Simulation summary

With DFT (r2SCAN), we obtain for the (112̄2) facet of hexagonal VB₂ a surface energy of 2.4 J/m².

Calculations on MgO (No. 225) with G₀W₀@r2SCAN yield a calculated least direct gap by G0W0, before the exciton of 8.19 eV.

With HSE06 with spin-orbit coupling where it matters, averaged at 300 K, we obtain for Tl2SnAs2Se6 (P-3) a mean hole mass in HSE06 of 0.75 mₑ.

Calculations on ZrTaO₄ (No. 14) with hybrid DFT (HSE06) yield a net moment of 0.0 μB per atom.

Calculations on ScZrNi₂SnSb (No. 160) with DFT (r2SCAN) yield an energy of formation of -0.9 eV per atom.

With r2SCAN+U, we obtain for rhombohedral BiFeO3 (R3c) a volume of 13 Å³ per atom. Experiment gives it a volume of 12.46 Å³/atom (298 K, diffraction).

Calculations on CdBe4Te5 (I-4m2) with HSE06 with spin-orbit coupling, on the junction's k-mesh yield a calculated band gap of the junction's crystal, with spin-orbit coupling of 2.21 eV.

With r2SCAN+U, we obtain for NaFeSnO₄ (No. 14) a largest atomic moment of 3.99 μB, a magnetisation of 0.00 T and a lead of parallel spins over the best other order of -52 meV per magnetic atom.

Calculations on M'-LuTaO₄ with DFT (r2SCAN) yield a density of 9.77 g/cm³, an energy above competing phases of -64 meV/atom and a cohesive energy of 7.47 eV/atom. In the lab, LuTaO4 (phase not stated) shows a density of 9.75 g/cm³.

With DFT (r2SCAN), we obtain for PbLa₄Se₃ (No. 139) an energy of formation of -1.9 eV per atom.

Calculations on SmMn2O5 (Pbam) with r2SCAN with the gap of HSE06, with independent particles yield a film's extinction coefficient k at 365 nm of 0.18 and a film's refractive index n at 365 nm of 2.66.

Calculations on Y2S3 (C2/m) with DFT (r2SCAN) yield a bulk modulus of 44 GPa.